Simulation summary

formula  symmetry  case  observed  theory  result
ordered In0.25Ga0.5Al0.25As  P3m1, #156  -  -  PET-MAD-S 1.6 (machine-learned potential)  V/N 24.2 Å³/atom
CaPdAl6  P4/mmm, #123  -0.8% (001) biaxial strain  -  HISS  frequency of the lowest Γ-point optical mode (negative values denote imaginary frequencies) 111.9 1/cm
Pt3Cu  Cmmm, #65  -  -  DFT-PBEsol  electronic DOS in a window of about ±0.2 eV centered on the Fermi energy 0.841 states/eV per atom; direction-averaged Drude plasma frequency 7.435 eV; ρ_0λ averaged over transport directions 5.890 10⁻¹⁶ Ω m²
L12 TaRh3  Pm-3m  -  volume = 14.38 Å³/atom (diffraction)  HISS+SOC  V/N 14.1 Å³/atom
InSH  P-6m2, #187  -  -  DFT-HSE06  calculated energy band gap 0.00 eV
V3Mn2Co  P4/mmm, #123  -  -  PBEsol+SOC  electronic DOS in a window of about ±0.4 eV centered on the Fermi energy 0.829 states/eV per atom; maximum local spin moment 1.069 Bohr magnetons; largest magnitude of the atomic orbital moment μ_L 0.037 Bohr magnetons
Cu3Sn  P63/mmc  +1% biaxial strain in the (0001) plane  unstrained Cu3Sn (Cmcm): volume = 14.29 Å³/atom (293 K, diffraction)  PET-OMAD-S (machine-learned potential)  V/N 14.0 Å³/atom
AgInGa4TeS3Se4  Cm, #8  -  -  DFT-PBEsol  calculated energy band gap 0.37 eV
TeO2  Pmc2_1, #26  -  TeO2 (P41212): volume = 14.70 Å³/atom (diffraction)  r2SCAN+D3(BJ)  V/N 15.4 Å³/atom
YPt2Cu  I4/mmm, #139  -  -  DFT (LDA)  electronic DOS in a window of about ±0.2 eV centered on the Fermi energy 0.315 states/eV per atom; ⟨v_F⟩ 6.590 10⁵ m/s
RbBa2SbO  P4/mmm  -  -  DFT-HSE06  calculated smallest valence-to-conduction band gap at the same k-point 0.718 eV
RbNaSc2S4  P-6m2  -  -  WC  electron effective mass m* 0.65 mₑ
ordered ZrS0.25Te1.75  P3m1, #156  -  -  r2SCAN+rVV10  bulk modulus B 31 GPa
BaAgSn  P63/mmc  -  -  DFT-PBEsol  lattice parameter a 4.734 Å; lattice parameter c 9.686 Å; ρ 6.428 g/cc; ⟨d_NN⟩ 3.040 Å
LaPtSbO6  P312, #149  -  -  MACE-MPA-0 (machine-learned potential)  single-crystal elastic constant C44 45.43 GPa; polycrystalline Poisson's ratio ν (Hill average) 0.343; polycrystalline longitudinal sound velocity 5.111 km s⁻¹; polycrystalline shear wave velocity 2.497 km s⁻¹; Debye temperature from elastic constants 344.2 K
In4Ga2P5As  P3m1, #156  -  -  DFT-HSE06  calculated energy band gap 0.87 eV
Al3PAs2  Cmc2_1, #36  -  -  AK13  orientationally averaged effective hole mass (harmonic average) 0.492 mₑ
AlAu2Cu9  P-3m1, #164  -  -  DFT-PBEsol  electronic DOS in a window of about ±0.4 eV centered on the Fermi energy 0.318 states/eV per atom
hexagonal WC  P-6m2  +1.6% uniaxial strain along [0001]  -  DFT-HSE06  frequency of the lowest Γ-point optical mode (negative values denote imaginary frequencies) 554.3 1/cm
Hf2Sn  Cmmm, #65  (100) in-plane biaxial strain of +2%, no out-of-plane cell relaxation  -  HSEsol  electronic DOS in a window of about ±0.2 eV centered on the Fermi energy 0.513 states/eV per atom; strain energy per atom 13.10 meV/atom; average of the two in-plane principal stresses (tension taken as positive) 4.739 GPa
LiAg3O2  Amm2, #38  -  -  MACE-MPA-0 (machine-learned potential)  maximum phonon frequency at Γ (simulation cell) 586.8 1/cm
Zr3Ti3SiAs2  P-62m, #189  -  -  DFT-r2SCAN  formation enthalpy -1.06 eV per atom
Pt3CuAl2  P3m1, #156  +1.2% (0001) biaxial strain  -  DFT-PBEsol  electronic DOS in a window of about ±0.2 eV centered on the Fermi energy 0.488 states/eV per atom; strain energy per atom 3.564 meV/atom; average of the two in-plane principal stresses (tension taken as positive) 3.152 GPa
In2GeF4  I4/mmm, #139  -  -  rVV10  V/N 17.9 Å³/atom